DFT results

Within OFR2, KRhTe2 [P-3m1] is found to have a volume of 27 Å³ per atom. Within LDA+U, monoclinic Cd1 Se2 Zn1 [#8] (external pressure of 1 GPa) is found to have a volume of 24 Å³ per atom. Within optPBE-vdW, tetragonal Cd1 Mg2 O4 Zn1 [#115] ([001] axis strained uniaxially by -1%) is found to have a volume of 13 Å³ per atom. Within BEEF-vdW, Cd3IrAu2 [P4/mmm] is found to have a volume of 19 Å³ per atom. NbCuSe2 [P63mc] was studied in r²SCAN, where its volume equals 19 Å³ per atom. Within rMS-RPBEl, cubic hafnium monosilicide [#225] is found to have a volume of 19 Å³ per atom. In the lab, HfSi (Pnma) shows a volume of 16.97 Å³/atom (diffraction). Within LDA, tetragonal Hf1 In1 Pt2 [#123] is found to have a volume of 18 Å³ per atom. Within HSE12s, ZrTi3O2S2 [P3m1] is found to have a volume of 13 Å³ per atom. Ga2Al3PSb4 [R3m] was studied in GGA-PBEsol, where its volume equals 27 Å³ per atom. rhombohedral In1 Sb1 Sn2 [#160] was studied in HSE, where its volume equals 29 Å³ per atom. Within MACE-MPA-0 (machine-learned potential), tetragonal Cr1 O6 Sr2 W1 [#87] is found to have a volume of 13 Å³ per atom. Within SevenNet-l3i5 (machine-learned potential), cubic Ag2 Br6 Ru1 [#225] (remark: not the ground state) is found to have a volume of 27 Å³ per atom. Rh2CoAl4 [R-3m] was studied in optPBE-vdW, where its volume equals 14 Å³ per atom. tetragonal Al1 Ge1 Ni5 [#123] was studied in AM05, where its volume equals 12 Å³ per atom. trigonal C1 Ge8 Sn3 [#156] was studied in GFN1-xTB (tight binding), where its volume equals 24 Å³ per atom. Within GGA-PBEsol, Mo2SnN [R3m] is found to have a volume of 14 Å³ per atom. rhombohedral Cd3 Mg2 Se3 Te2 [#160] ([0001] axis strained uniaxially by -3.6%) was studied in GGA-PBEsol, where its volume equals 29 Å³ per atom. trigonal Bi1 O6 Sb1 Sr1 [#149] ([112̄0] axis strained uniaxially by +1.5%) was studied in OFR2, where its volume equals 15 Å³ per atom. PrFeSi [P4/nmm] was studied in GGA-PBEsol, where its volume equals 17 Å³ per atom. Within rVV10, orthorhombic Br1 Cl1 In1 O2 Sc1 [#25] is found to have a volume of 20 Å³ per atom. cubic Bi1 Br6 Cs2 Li1 [#225] was studied in GGA-PBEsol, where its volume equals 34 Å³ per atom. Within r²SCAN, tetragonal Ga1 Ir1 Mg1 [#107] ((001) biaxial strain, ε = +1%) is found to have a volume of 15 Å³ per atom. Within r²SCAN, monoclinic Al3 As1 In1 Sb3 [#8] ((001) biaxial strain, ε = +2%) is found to have a volume of 30 Å³ per atom. tetragonal zirconium oxysulfide was studied in GGA-PBEsol, where its volume equals 13 Å³ per atom. When ZrOS (P213) is measured, the volume is 15.40 Å³/atom (diffraction).